Calculated properties

δ-AuSn (space group P63/mmc), +1% biaxial strain in the (0001) plane | HSE06 hybrid DFT | volume 23.4 Å³/atom; vs measured: unstrained AuSn (P63/mmc): volume 22.35 Å³/atom (diffraction)
Si₂C₃ (space group #12) | GFN1-xTB (tight binding) | volume 10.4 Å³/atom